First-principles data

SrGa2H2 (P-3m1) was studied in r²SCAN, where its a equals 4.378 Å and its unit cell dimension c equals 4.726 Å. As measured, it has a = 4.393, c = 4.699 Å.

Within PBE, In2O3 (Pbcn, no. 60) is found to have an a of 8.068 Å, a lattice constant b of 5.575 Å, a unit cell dimension c of 5.666 Å, a ρ of 7.236 g/cm3, an average nearest-neighbor distance of 2.163 Å and a shortest nearest-neighbor distance of 2.157 Å. Experimentally, it has a = 7.929, b = 5.482, c = 5.59 Å (powder, on the paper's own axes). Experimentally, In2O3 (Ia-3) has a density of 7.2 g/cm³.

Within PBEsol, Ga_Si (next to 4 C) in SiC (Amm2, no. 38) (at a (001) biaxial strain of +3% (ordered structure's axes), site fraction 1/16) is found to have an a of 3.180 Å, a lattice constant b of 6.475 Å, a unit cell dimension c of 8.879 Å, a ⟨dNN⟩ (dopant site, 4-fold coordination) of 2.112 Å and a volumetric strain based on volume per atom of 0.838 %.

Within PBE, Au2CdHfSn2 (R3m) is found to have an a of 4.599 Å, a unit cell dimension c of 23.21 Å, a ρ of 10.81 g/cm3, an average nearest-neighbor distance of 2.819 Å and a shortest nearest-neighbor distance of 2.785 Å.

Within PBEsol, Nb_Ir in IrS2 (Pa-3, no. 205) (substituted fraction x = 1/8) is found to have an a of 5.702 Å, a ⟨dNN⟩ (dopant site, 6-fold coordination) of 2.415 Å and a volumetric strain based on volume per atom of 1.183 %.

H substituting for C (next to 4 Nb and 2 Ta) in TaNb3C4 (C2/m) (25% H) was studied in PBEsol, where its a equals 10.34 Å, its lattice constant b equals 3.137 Å, its unit cell dimension c equals 5.400 Å, its ⟨dNN⟩ (dopant site, 6-fold coordination) equals 2.244 Å and its volumetric strain based on volume per atom equals -2.044 %.

Within PBEsol, NiPdGe2 (Pmn21, no. 31) is found to have an a of 3.514 Å, a lattice constant b of 5.535 Å, a unit cell dimension c of 5.980 Å, a ρ of 8.861 g/cm3, an average nearest-neighbor distance of 2.405 Å and a shortest nearest-neighbor distance of 2.396 Å.

PdSr2O3 (Immm, no. 71) (at a (001) biaxial strain of +3.6%) was studied in PBE, where its a equals 3.715 Å, its lattice constant b equals 4.178 Å and its unit cell dimension c equals 12.69 Å. Measurements on PdSr2O3 (Immm) find a = 3.531 Å (295 K, powder X-ray diffraction, on the paper's own axes).

P substituting for Se (next to 1 Pt and 2 Ti) in TiPtSe2Te2 (Pm) (1 in 8) was studied in r2SCAN+D3(BJ), where its a equals 6.227 Å, its lattice constant b equals 3.738 Å, its unit cell dimension c equals 6.019 Å, its ⟨dNN⟩ (dopant site, 3-fold coordination) equals 2.437 Å and its volumetric strain based on volume per atom equals -3.835 %.

SnGe10Si (Pm, no. 6) was studied in LDA, where its a equals 6.962 Å, its lattice constant b equals 4.018 Å and its unit cell dimension c equals 9.837 Å.

Within PBEsol, Ti3C2Si (P63/mmc) is found to have an a of 3.042 Å and a unit cell dimension c of 17.58 Å. As measured, it has a = 3.067 Å.

Within PBEsol, zinc-blende GaSb is found to have an a of 6.113 Å, a ρ of 5.568 g/cm3, an average nearest-neighbor distance of 2.647 Å and a mean separation ⟨d⟩ between gallium and its 4 closest neighbors of 2.647 Å. As measured, GaSb (F-43m) has a = 6.094 Å (300 K) and a density of 5.6137 g/cm³ (single crystal, 298 K).

NiPtSi2 (Pmc21, no. 26) was studied in PBE, where its a equals 3.500 Å, its lattice constant b equals 11.71 Å and its unit cell dimension c equals 5.401 Å.

Ga substituting for Si (next to 4 Ge) in Ge3Si2C (P3m1) (1 in 8) was studied in r²SCAN, where its a equals 3.667 Å, its unit cell dimension c equals 9.279 Å, its ⟨dNN⟩ (dopant site, 4-fold coordination) equals 2.349 Å and its volumetric strain based on volume per atom equals 0.008 %.

Within r²SCAN, Ag substituting for Pt in Pt (Fm-3m) (1 in 27) is found to have an a of 3.947 Å, a ⟨dNN⟩ (dopant site, 12-fold coordination) of 2.790 Å and a volumetric strain based on volume per atom of 0.294 %.

Within PBE+D3(BJ), Cl_Se (site 2 of 6) in NbTaSSe3 (P3m1, no. 156) (substituted fraction x = 1/18) is found to have an a of 3.384 Å, a unit cell dimension c of 24.51 Å, a ⟨dNN⟩ (dopant site, 3-fold coordination) of 2.540 Å and a volumetric strain based on volume per atom of -0.044 %.

Al_Si (site 1 of 2) in GeSi3O8 (Cmmm, no. 65) (substituted fraction x = 1/6) was studied in PBEsol, where its a equals 6.047 Å, its lattice constant b equals 6.039 Å, its unit cell dimension c equals 5.507 Å, its ⟨dNN⟩ (dopant site, 6-fold coordination) equals 1.872 Å and its volumetric strain based on volume per atom equals 1.807 %.

Within PBE, Ga_Ge in GeSi2 (C2/m, no. 12) (12.5% Ga doping) is found to have an a of 13.07 Å, a lattice constant b of 3.933 Å, a unit cell dimension c of 5.565 Å, a ⟨dNN⟩ (dopant site, 4-fold coordination) of 2.444 Å and a volumetric strain based on volume per atom of 0.185 %.

Se_N in In2Ca4N (I41/amd, no. 141) (substituted fraction x = 1/4) was studied in PBEsol, where its a equals 4.954 Å, its unit cell dimension c equals 29.11 Å, its ⟨dNN⟩ (dopant site, 6-fold coordination) equals 2.744 Å and its volumetric strain based on volume per atom equals 5.638 %.

Within PBE, PtHfSi (Pnma, no. 62) is found to have an a of 6.594 Å, a lattice constant b of 3.903 Å and a unit cell dimension c of 7.569 Å. In experiments on it, a = 6.55, b = 3.881, c = 7.505 Å (quoted from experiment, on the paper's own axes).

Cu_Ag in chalcopyrite AlAgS2 (I-42d, no. 122) (substituted fraction x = 1/8) was studied in PBEsol, where its a equals 5.574 Å, its unit cell dimension c equals 10.47 Å, its ⟨dNN⟩ (dopant site, 4-fold coordination) equals 2.333 Å and its volumetric strain based on volume per atom equals -1.695 %.

La substituting for Ta in Ta2NiS5 (Cmcm) (12.5% La) was studied in PBE+D3(BJ), where its a equals 3.456 Å, its lattice constant b equals 11.70 Å, its unit cell dimension c equals 15.50 Å, its ⟨dNN⟩ (dopant site, 8-fold coordination) equals 2.861 Å and its volumetric strain based on volume per atom equals 3.498 %.

3R-CaGe2 (R-3m) was studied in r²SCAN, where its a equals 3.975 Å, its unit cell dimension c equals 15.73 Å, its ρ equals 4.289 g/cm3, its average nearest-neighbor distance equals 2.726 Å and its mean separation ⟨d⟩ between germanium and its 3 closest neighbors equals 2.543 Å.

I_S in a sheet of InS (substituted fraction x = 1/18) was studied in PBEsol, where its a equals 3.879 Å, its thickness t measured between outermost atomic centres equals 5.492 Å, its ⟨dNN⟩ (dopant site, 3-fold coordination) equals 2.969 Å and its ΔA_atom/A_atom equals 1.897 %.